AlHfPd$_2$ [I4/mmm, no. 139] was studied in HSE (remark: doubtful: it includes the strain energy of another functional's geometry), where its formation energy equals -0.97 eV/atom.

Within r²SCAN, Ti2Pd2GeSi [R3m] is found to have a calculated smallest direct gap of 1.337 eV.

GaRu$_5$ [Cmmm, no. 65] was studied in GGA-PBEsol, where its bulk modulus equals 279 GPa.

HfNbSe2Te2 [P-3m1] was studied in DFT-LDA, where its calculated band gap equals 0.00 eV.

Within PBEsol+D4, Li$_6$OTe$_2$ [P$\bar{3}$m1, no. 164] is found to have a hole mass (harmonic mean over directions) of 0.423 m_e, a shear modulus (Hill average) of 23.93 GPa, a Young's modulus (Hill average) of 59.17 GPa, an elastic constant C11 of 77.07 GPa and an elastic constant C12 of 23.69 GPa.

Within r2SCAN+D3(BJ), N [P63/mmc] (at 1 GPa) is found to have a lowest optical phonon at the zone centre (negative if imaginary) of -62.02 cm⁻¹.

LiS$_2$Y [I4$_1$/amd, no. 141] (-1.6% (001) biaxial strain) was studied in GGA-PBEsol, where its energy relative to the unstrained cell equals 6.011 meV/atom and its mean in-plane stress, positive in tension equals -3.143 GPa.

Within r2SCAN0, CsF$_6$Os [R$\bar{3}$, no. 148] (-1.5% [1$\bar{1}$00] uniaxial strain) is found to have a magnetic moment of 0.38 μB/atom.

Within DFT-LDA, GeSi$_3$ [Cc, no. 9] is found to have a density of states within about 0.2 eV of the Fermi level of 0.127 states/eV per atom.

AgGa$_2$Hf [P4/mmm, no. 123] (in the NbAgGa$_2$ lattice) was studied in r²SCAN, where its density of states within about 0.2 eV of the Fermi level equals 0.286 states/eV per atom, its Drude plasma energy (mean over directions) equals 5.599 eV, its Drude plasma energy (in the basal plane) equals 5.049 eV, its Drude plasma energy (along c) equals 6.561 eV, its resistivity times mean free path, ρλ (mean over directions) equals 13.52 10⁻¹⁶ Ω m² and its resistivity times mean free path, ρλ (in the basal plane) equals 17.42 10⁻¹⁶ Ω m².

As$_2$In$_4$PSb [I$\bar{4}$2m, no. 121] was studied in r²SCAN (remark: without LO-TO splitting), where its highest zone-center phonon equals 307 cm-1.

Within HSE, CuInTe$_2$ [I$\bar{4}$2d, no. 122] (-1% [100] uniaxial strain) is found to have a volume of 30.5 Å³/atom. When unstrained CuInTe2 (I-42d) is measured, the volume is 29.33 Å³/atom (diffraction).

C$_2$GeSi [R3m, no. 160] was studied in B3LYP, where its calculated smallest direct gap equals 3.633 eV.

Within optB86b-vdW, AsGa$_3$Sb$_2$ [P3m1, no. 156] is found to have a density of states within about 0.2 eV of the Fermi level of 0.040 states/eV per atom.

AgAlSTe [I212121] (on the lattice of AgGaSTe) was studied in HISS, where its calculated smallest direct gap equals 2.495 eV.

AsGeMgP [I2$_1$2$_1$2$_1$, no. 24] was studied in PBEsol+D3(BJ) (remark: doubtful), where its static dielectric constant equals 12.9.